Computed values

- ScBN2 [#12]: r2SCAN (remark: doubtful: it includes the strain energy of another functional's geometry) energy of formation -1.3 eV per atom
- orthorhombic ZnGeN2 [#33], +1.5% biaxial strain in the (001) plane: PBEsol energy relative to the unstrained cell 5.433 meV/atom
- Sc2Al3BN6 [#156]: LDA computed band gap 2.2 eV
- HgI [#225]: r2SCAN+D3(BJ) (remark: doubtful) density 8.193 g/cm³ [experiment: HgI (tetragonal, I4/mmm): density 7.7 g/cm³ (298 K)]
- YC2 [#191]: r2SCAN volume 11 Å³ per atom [experiment: YC2 (I4/mmm): volume 13.95 Å³/atom (diffraction)]
- ordered AlP0.5Sb0.375As0.125 [#160]: PBEsol volume 24 Å³ per atom
- Sc3GaO6 [#155], R32 order with 38% unlike pairs: SevenNet-0 (machine-learned potential) energy of formation -3.1 eV per atom
- Cs2MnTe2 [#72], -4.5% uniaxial strain along [010], other dimensions held: MACE-MPA-0 (machine-learned potential) energy relative to the unstrained cell 7.482 meV/atom, uniaxial stress, positive in tension -1.373 GPa
- 2H-SiC [#186], -1% uniaxial strain along [0001]: PBEsol mean electron mass 0.35 electron masses [experiment: unstrained SiC (α, wurtzite, P63mc): electron mass 0.6 m_e]
- K4ZnAsP [R3m], +3% uniaxial strain along [11-20], other dimensions held: PBE0@PBE computed smallest direct gap 2.096 eV
- Ti2VCu3 [P3m1], at 8 GPa: AM05 volume 13 Å³ per atom
- Ag2FeNiO4 [C2/c]: r2SCAN net moment 0.4 μB per atom